Computed values

Within LDA, Pb2ZrTiO6 (space group P4/mmm) is found to have a calculated direct band gap of 1.542 eV.
Within PBEsol, trigonal zinc silicon nitride (ZnSiN2) (space group P3m1, trigonal) ((0001) biaxial strain, ε∥ = +2.25%, ε⊥ = 0) is found to have a calculated direct band gap of 0.533 eV.
Within PBEsol, Cs2K3CuO2Te (space group P-4m2) is found to have a calculated direct band gap of 0.846 eV.
Within GW (G0W0 from PBE), 1T-SnSe2 (space group P-3m1) (+5.4% shear strain between [1-100] and [0001]) is found to have a calculated direct band gap of 1.688 eV. Experiment gives unstrained SnSe2 (CdI2 type, P-3m1) a smallest direct gap of 1.97 eV (single crystal, 77 K, allowed direct transitions, optical absorption edge).
Within PBE, Hf3Zr3Si2O16 (space group C2) (on the lattice of Hf3Zr3Ti2O16) is found to have a calculated direct band gap of 3.976 eV.
Within PBE+D3, orthorhombic Ba2SI2 (space group Ibam, orthorhombic) (uniaxial strain ∥ [010]: +1.5%) is found to have a calculated direct band gap of 2.711 eV.
rhombohedral LiAu3O2 (space group R-3m, rhombohedral) was studied in HSE06, where its calculated direct band gap equals 2.021 eV.
Within HSE06@PBE, WMoTe4 (space group P-3m1) (+2% biaxial strain in the (0001) plane) is found to have a calculated direct band gap of 1.281 eV.
Within HSEsol, tetragonal BST50 (BaSrTi2O6) (space group P4/mmm, tetragonal) is found to have a calculated direct band gap of 3.439 eV. Experimentally, BaSrTi2O6 (alloy, Pm-3m) has a smallest direct gap of 3.96 eV (film, optical transmittance).
tetragonal ordered CdS0.5Se0.5 (space group P-4m2, tetragonal) ((001) biaxial strain, ε = +1.5%) was studied in HSE06@PBE, where its calculated direct band gap equals 1.590 eV.
SrBaHf2O6 (space group P4/mmm) was studied in HSE06@PBE, where its calculated direct band gap equals 5.730 eV.
Within HSE06@PBE, scheelite lanthanum niobate is found to have a calculated direct band gap of 6.242 eV. Experiment gives LaNbO4 (monoclinic fergusonite, C2/c) a band gap of 4.35 eV (powder, UV-vis diffuse reflectance).
Within PBEsol, Al3P2As (space group Imm2) (+2% uniaxial strain along [001], other dimensions held) is found to have a calculated direct band gap of 1.476 eV.
Within GW (G0W0 from PBEsol), tetragonal Sr2ZrTiO6 (space group P4/mmm, tetragonal) (15 GPa) is found to have a calculated direct band gap of 4.332 eV.
ZrO2 (space group Pca21) (+1.6% uniaxial strain along [001]) was studied in r2SCAN0, where its calculated direct band gap equals 6.694 eV. In the lab, unstrained ZrO2 (monoclinic, P21/c) shows a smallest direct gap of 5.3 eV (electron energy loss spectroscopy).
Within HSE06, trigonal Cd3ZnS3Se (space group P3m1, trigonal) is found to have a calculated direct band gap of 1.810 eV.
orthorhombic boron nitride (BN) (space group Fmm2, orthorhombic) (+2.4% strain along the [100] axis, no transverse cell relaxation) was studied in LDA, where its calculated direct band gap equals 4.329 eV. As measured, BN (hexagonal (layered), P63/mmc) has a smallest direct gap of 6.42 eV (film, 300 K, photocurrent excitation spectroscopy).
Within HSE06, a sheet of Sn2SiGeSe8 (+1.2% biaxial strain in its plane) is found to have a calculated direct band gap of 0.930 eV.
Within PBE, rhombohedral ordered Sc0.75Ga0.25N (space group R-3m, rhombohedral) is found to have a calculated direct band gap of 1.583 eV.
Within PBE0@PBE, tetragonal LAO (LaAlO3) (space group I4/mcm, tetragonal) (uniaxial strain ∥ [001]: +3%) is found to have a calculated direct band gap of 5.756 eV. Measurements on unstrained LaAlO3 (perovskite, R-3c) find a band gap of 5.6 eV.
orthorhombic Na2LiS3 (space group Amm2, orthorhombic) was studied in RPBE, where its calculated direct band gap equals 1.639 eV.
Within GW (G0W0 from PBE), alpha-boron (uniaxial strain ∥ [1-100]: +1.5%) is found to have a calculated direct band gap of 2.552 eV. Experimentally, B (amorphous) has a smallest direct gap of 2.08 eV (298 K, onset of direct absorption, tentative assignment, 0.37 um film, optical absorption).
In5AlN6 (space group Cm) was studied in LDA, where its calculated direct band gap equals 0.357 eV.
monoclinic Ge2BiSb3Te8 (space group Pm, monoclinic) was studied in PBE0@PBE (remark: doubtful: the step to a band edge, which was taken from another method's bands, may not hold here), where its calculated direct band gap equals 1.040 eV.